Calculated properties

TPSS predicts that CdPb5S5Se in P3m1 has a calculated smallest direct gap of 0.544 eV. r2SCAN gives RuKO3 in P4/mmm a density of states within about 0.2 eV of the Fermi level of 0.740 states/eV per atom, a Drude plasma energy (mean over directions) of 5.066 eV, a Drude plasma energy (in the basal plane) of 5.105 eV, a Drude plasma energy (along c) of 4.988 eV, a resistivity times mean free path, ρλ (mean over directions) of 7.983 10⁻¹⁶ Ω m² and a resistivity times mean free path, ρλ (in the basal plane) of 7.911 10⁻¹⁶ Ω m². r2SCAN predicts that otavite (CdCO3) in R-3c (remark: without LO-TO splitting) has a highest zone-center phonon frequency of 1405 cm⁻¹. As measured, it has a highest zone-centre phonon of 1393 cm⁻¹ (powder, Raman at ambient conditions). DD-PBE0+SOC predicts that Nb2CaO6 in C2/m (lattice parameters set to SrNb2O6 values) has a calculated smallest direct gap of 6.128 eV. PBEsol gives cubic BaZrO3 in Pm-3m (+1% uniaxial strain along [001]) a static dielectric constant of 83.0. When unstrained BaZrO3 (cubic perovskite, Pm-3m) is measured, the static permittivity is 40 (ceramic, 10 K, dielectric spectroscopy). r2SCAN gives ScBa2SbO6 in Fm-3m a formation energy of -3.01 eV per atom. BEEF-vdW predicts that AlZr2Ag in P4/mmm has a density of states within about 0.2 eV of the Fermi level of 0.891 states/eV per atom, a mean Fermi velocity of 3.338 10⁵ m/s, a shear modulus (Hill average) of 44.29 GPa, a Young's modulus (Hill average) of 116.1 GPa, an elastic constant C11 of 137.7 GPa and an elastic constant C12 of 80.39 GPa. MACE-MPA-0 (machine-learned potential) gives In2PtSc3 in P4/mmm a volume of 21.2 Å³ per atom.